{"compound": "PbO", "space_group": "Imm2", "system": "-0.8% biaxial strain in the (001) plane", "method": "TPSS", "V/N [Å³/atom]": 20, "observed": "unstrained PbO (P4/nmm): volume 19.83 Å³/atom (295 K, diffraction)"}